Calculated properties

crystal, space group, system, method, remark, result, experiment
ordered W0.5Mo0.5N(11-20) slab, P3m1, 8.7 Å film, DFT (PBE), -, WF 3.91 eV, -
ordered Ge0.25Si0.75(11-20) slab, R3m, "3.9 Å film, hydrogen-capped", HSE06@PBE, -, ionization energy 5.46 eV, -
Sb2Te3, Pnma, "2D sheet, 1 layer", PBEsol+D3, doubtful, me* 0.11 mₑ, -
Hg3ZnSe2Te2, Pm, -, r2SCAN meta-GGA, -, computed Eg 0.00 eV, -
θ-Al2Cu, -, -, DFT (PBEsol), -, average volume per atom 14.5 Å³/atom, volume = 14.96 Å³/atom (diffraction)
molybdenum rhenium sulfide Mo2ReS6, Cm, -, PBE+D3(BJ), -, Mo–neighbour distance averaged over the 6 closest atoms 2.406 angstrom, -
lead selenide PbSe, Cmcm, "2D sheet, 2 layers", rev-vdW-DF2, -, cleaving energy 0.45 J/m2, -
Ni2GeSi, P21/m, "(001) surface, 17.0 Å film", DFT (PBE), -, DOS within ~0.2 eV of EF 0.347 states/eV per atom, -
Co2AgCu2 intermetallic, C2/m, -, MACE-MPA-0 (machine-learned potential), -, B0 128 GPa, -
Ta3CN2, Amm2, -, DFT (PBEsol), -, DOS within ~0.4 eV of EF 0.223 states/eV per atom, -
ordered Hf0.5Zr0.5N(010) slab, C2/m, 4.8 Å film, PW91, -, WF 3.03 eV, -
ordered Sc0.6In0.4N(110) slab, C2/m, 9.1 Å film, WC, -, CBM depth below vacuum 2.97 eV, -
hafnium zirconium carbide Hf2ZrC3, P-3m1, "(10-10) surface plane, 8.5 Å film", r2SCAN+SOC, doubtful: it includes the strain energy of another functional's geometry, surface energy 4.23 J/m2, -
3C-SiC(110) slab, -, "6.2 Å film, hydrogen-capped", HSE06@PBE, -, computed min. direct gap 3.430 eV, "bulk SiC (cubic, F-43m): smallest direct gap = 6.0 eV (300 K)"
Al4P3As, I-42m, "neutral O interstitial, under -0.5% of biaxial strain in the (001) plane, 40-atom cell, from the pure elements", SevenNet-l3i5 (machine-learned potential), -, formation energy E_f -1.71 eV, -
potassium rubidium tin oxide KRbSn2O3, R-3m, -, PW91, doubtful: it includes the strain energy of another functional's geometry, ΔE_mix vs. R-3m Rb2Sn2O3 and R-3m K2Sn2O3 2.648 meV atom⁻¹, -